Calculated properties

crystal & space group & case & theory & volume [Å³ per atom] & observed \\
\hline
Ga2Al3P5 & R3m & - & DFT (PBEsol) & 20.3 & - \\
RhSn$_2$ & Cmce & +2% [100] uniaxial strain & r2SCAN meta-GGA & 20.7 & unstrained RhSn2 (I4/mcm): volume = 19.37 Å³/atom (diffraction) \\
SiN$_2$ & Pa$\bar{3}$ & +2.4% [001] uniaxial strain & PET-OMat-S (machine-learned potential) & 7.6 & - \\
As$_2$STe$_2$ & P2/m & - & BEEF-vdW & 27.6 & - \\